Simulation summary

With LDA, we obtain for a Ga2AlAs3(100) slab in I-4m2 (thickness t = 8.1 Å) an electron affinity (EA) of 4.1 eV. Experimentally, MgBe2N2 (P-3m1) has a volume of 7.70 Å³/atom (diffraction). With PET-OMAD-S (machine-learned potential), we obtain for MgBe2N2 in P-3m1 an atomic volume of 8 Å^3/atom. Calculations on the point defect Zr_Nb in body-centered cubic niobium (1/32 substitution) with PBEsol yield a ΔE_sub of 0.3 eV. With WC, we obtain for the point defect Rh_Ca[0] in C15 CaRh2 (24-atom host supercell) an electronic DOS in a window of about ±0.4 eV centered on the Fermi energy of 1.109 states/eV per atom. With GFN1-xTB (tight binding), we obtain for NbWS2Se2 in P3m1 an electronic DOS in a window of about ±0.4 eV centered on the Fermi energy of 0.540 states/eV per atom. With PBEsol, we obtain for a NiCuAl(11-20) slab in P3m1 (thickness t = 6.7 Å) an electronic DOS in a window of about ±0.2 eV centered on the Fermi energy of 0.808 states/eV per atom. With PBEsol, we obtain for a film, in (110) orientation, of TaNb3 (t ≈ 12 Å, outermost Nb atoms replaced with Au) a WF of 4.7 eV. With PET-OMat-S (machine-learned potential), we obtain for TiVSi4 in F222 a polycrystalline shear modulus in the Voigt-Reuss-Hill approximation of 119.8 GPa and a modulus of elasticity (Hill average) of 286.5 GPa.